Calculated properties

Compound; Space group; Case; Method; Remark; Result; experimental value
hexagonal AlZnZr4C2; #187; -; PET-OMat-S (machine-learned potential); -; elastic modulus C44 51.36 GPa; -
Ta4GaTe4Se4; F-43m; -; PBEsol; doubtful; electronic density of states near the Fermi level (within about 0.4 eV) 0.412 states/eV per atom; -
trigonal GaSc3As4; #156; -; MACE-MPA-0 (machine-learned potential); doubtful; softest optical mode frequency at q = 0 (negative if unstable) 37.06 1/cm; -
cadmium(II) iodide (CdI2); -; two-dimensional structure; HSE06@PBE; -; calculated energy gap 3.37 eV; -
rhombohedral zinc silicon nitride (ZnSiN2); #160; 15 GPa; r2SCAN; -; relative volume variation -6.561 %; -
rhombohedral aluminium telluride (Al2Te3); #146; +4.5% shear deformation between [1-100] and [0001]; BLYP; doubtful; hole effective mass m_h* harmonically averaged over directions 0.507 mₑ; -
orthorhombic CrScH2; #47; under uniaxial strain of -1% in the [001] direction; PBEsol; -; softest optical mode frequency at q = 0 (negative if unstable) 166.8 1/cm; -
Mo2S3Se; -; two-dimensional structure, uniaxial Δa/a_0 = +1.5% at fixed transverse dimensions, with a the shortest lattice vector; PBE; -; calculated energy gap 1.46 eV; -
tetragonal Ni4Co3Fe3; #99; under uniaxial strain of -2% in the [001] direction; MEAM (force field); -; "strain energy 3.051 meV/atom; uniaxial stress (tension positive) -4.226 GPa"; -
rhombohedral B2NP; #160; -; HSE06; -; calculated E_g (direct) 2.319 eV; -
rock-salt tin arsenide; #225; -; PET-OMat-S (machine-learned potential); -; "longitudinal sound velocity v_l (polycrystalline) 4.213 km/s; transverse acoustic velocity v_T in polycrystalline form 2.418 km/s; θ_D from the mean sound velocity 275.9 K"; Debye temperature 235 K (calorimetric)
trigonal Zn2CdMg3O6; #156; -; PBE; -; hole effective mass m_h* harmonically averaged over directions 1.158 mₑ; -
Pb2HfRuO6; P4mm; -; PBE; -; formation energy from the elements -1.69 eV per atom; -
ZrWMo4N6; P3m1; +2.4% uniaxial strain along [1-100], other dimensions held; PBEsol; -; "mean nearest-neighbour (NN) spacing 2.175 Å; shortest Mo–neighbor distance in the first coordination shell 2.151 Å; longest Mo–neighbour distance in the first coordination sphere 2.222 Å"; -
trigonal VWS2Se2; #156; +2% biaxial strain parallel to (0001); SCAN; -; net magnetization 0.16 Bohr magnetons per atom; -
tetragonal Pd2LaAs2; #139; -; PBE; -; "electronic density of states near the Fermi level (within about 0.2 eV) 0.341 states/eV per atom; ħω_p (directional average) 4.062 eV; ħω_p,ab 3.653 eV; c-axis Drude plasma frequency 4.776 eV; direction-averaged ρλ 18.27 10⁻¹⁶ Ω m²; ρλ figure of merit for basal-plane transport 22.81 10⁻¹⁶ Ω m²"; -
tetragonal TiHfSr2O6; #123; -2% biaxial strain parallel to (001); PET-OMAD-S (machine-learned potential); -; "strain energy 13.30 meV/atom; average in-plane stress (σ_xx + σ_yy)/2 (tensile > 0) -8.721 GPa"; -
PdBi; P63/mmc; -; PBEsol; -; "mass density 11.84 g/cc; mean nearest-neighbour (NN) spacing 2.827 Å; cell parameter a 4.256 Å; unit-cell parameter c 5.640 Å; average distance from the Bi site to its 6 nearest neighbors 2.833 Å"; density 11.88 g/cm³ (sobolevskite, X-ray density), a = 4.23, c = 5.69 Å (diffraction)
trigonal Sb2Ge2Se2S3; #156; -; LDA; doubtful: it includes the strain energy of another functional's geometry; formation energy from the elements -0.28 eV per atom; -
trigonal AlNbHfC; #164; -; LDA; -; calculated energy gap 0.00 eV; -
Sc5InN6; C2/m; -; LDA; -; electron band mass 0.43 mₑ; -
orthorhombic SnSi3O8; #71; -; PBEsol; -; formation energy from the elements -2.40 eV per atom; -
ferroelectric orthorhombic hafnia; -; under uniaxial strain of +0.5% in the [100] direction; PBE; -; "longest Hf–neighbour distance in the first coordination sphere 2.280 Å; average strain perpendicular to the loading direction -0.106 %"; -
rhombohedral Na2Cl3; #167; -; PBEsol; -; "mass density 2.134 g/cc; mean nearest-neighbour (NN) spacing 2.756 Å; cell parameter a 7.455 Å; unit-cell parameter c 14.78 Å; average distance from the Cl site to its 4 nearest neighbors 2.772 Å"; -